Computed values

HSE06 predicts that tetragonal HgCoC4N4Se4 (#82) (-0.8% equibiaxial strain in (001)) has an average volume per atom of 24.5 Å³ per atom. Experimentally, unstrained HgCoC4N4Se4 (I-4) has a volume of 21.00 Å³/atom (213 K, diffraction).
r²SCAN gives tetragonal Nb3MoRu2 (#123) (+2% equibiaxial strain in (001)) a unit-cell edge length a of 3.252 Å, a c of 9.359 Å, a calculated density of 9.678 g/cm3, an average nearest-neighbor distance ⟨dNN⟩ of 2.755 Å, a smallest first-neighbour distance of molybdenum of 2.764 Å and a distance from Mo to its farthest first-shell neighbor of 2.764 Å.
HSE06+D3 predicts that beta-GaS (P63/mmc) (at 2 GPa) has a calculated band gap of 2.23 eV. Experimentally, GaS (P63/mmc) at ambient pressure has a band gap of 2.5 eV.
HSE12 gives cubic ScAgZnAl (#216) a lowest zone-center optical phonon frequency (negative if imaginary) of 121.7 cm⁻¹.